Simulation summary

We ran PBEsol on ordered MgS0.25Te0.75 in R3m and found that its volume is 30 Å3/atom.
We ran PBEsol on TaNb2W3 in P4/mmm and found that its volume is 16 Å3/atom.
When Ag2SrGeCl6 in R3 is calculated with r2SCAN+rVV10+SOC, the volume is 26 Å3/atom.
When InN (indium nitride) in F-43m (+0.8% (001) biaxial strain) is calculated with SCAN0, the volume is 15 Å3/atom. Measurements on unstrained InN (P63mc) find a volume of 15.39 Å³/atom (diffraction).
When NiMgGa in Amm2 is calculated with PBEsol, the volume is 16 Å3/atom.
We ran optB88-vdW on K2TlAsCl6 in R3 (+0.8% (11-20) biaxial strain) and found that its volume is 31 Å3/atom.
When CsH2As in C2 is calculated with r2SCAN+D4, the volume is 23 Å3/atom.
When ordered Sn0.4Ge0.2Si0.4 in R-3m (+1.6% (0001) biaxial strain) is calculated with HSE06, the volume is 27 Å3/atom.